* WNi2Au intermetallic (space group P4/mmm): MACE-MPA-0 (machine-learned potential) single-crystal elastic constant C44 83.79 GPa, VRH Poisson's ratio 0.351, longitudinal wave speed c_L in a polycrystal 4.414 km/s, aggregate shear-wave velocity V_S 2.116 km/s, Debye temperature from elastic constants 293.1 K
* ZrNi2Sb (zirconium nickel antimonide) (space group P63/mmc): HSE cell volume per atom 15.6 Å³/atom
* Hf1 Pt2 S5 Se1 (space group P3m1): rVV10 E_form -0.85 eV atom⁻¹
* Ba3PtO4 (barium platinum oxide) (space group I4/mmm): r²SCAN computed energy gap 2.11 eV
* Be2 Se1 Te1 (space group I-42d): LDA (remark: doubtful) electron effective mass 0.32 m₀
* AlB2-type manganese diboride, +1.12% shear strain between [0001] and [11-20]: GGA-PBEsol (remark: doubtful: the result may have an error that comes from the set-up or the analysis) maximum local spin moment 2.127 μ_B [experimental value: unstrained MnB2 (P6/mmm): ordered moment = 2.6 μB (powder, for Mn, neutron diffraction)]
* RhPt5 intermetallic (space group C2/m): MS-B86bl near-Fermi-level density of states (DOS, window half-width ≈ 0.2 eV) 1.776 states/eV per atom
* Mg1 N1 O1 Sc1 (space group P4/mmm), at 12 GPa: PBEsol on HSE06 bands + spin-orbit coupling (remark: doubtful: the result may have an error that comes from the set-up or the analysis) μ_n (directional avg., T = 300 K) 832.4 cm² V⁻¹ s⁻¹, electron mobility (⊥ c, 300 K) 1212 cm² V⁻¹ s⁻¹, μ_e,∥c (300 K) 73.49 cm² V⁻¹ s⁻¹, isotropically averaged hole mobility (T = 300 K) 437.5 cm² V⁻¹ s⁻¹, mobility of holes parallel to the basal plane at T = 300 K 631.5 cm² V⁻¹ s⁻¹, hole mobility μ_h along [001] at 300 K 49.60 cm² V⁻¹ s⁻¹
* PtSiGe (space group Pmn21): MACE-MPA-0 (machine-learned potential) E_form -0.42 eV atom⁻¹
* Cd4 Hg1 S1 Te4 (space group R3m), -0.8% biaxial strain in the (0001) plane: r²SCAN cell volume per atom 32.9 Å³/atom
* Al6 As5 P1 (space group C222), -0.75% biaxial strain in the (001) plane: r²SCAN longest Al bond length in the first coordination shell 2.452 Å, strain perpendicular to the (001) plane 0.711 %
* AgVGe (silver vanadium germanide) (space group P4/nmm): r²SCAN ρλ figure of merit for c-axis transport 22.79 10⁻¹⁶ Ω m²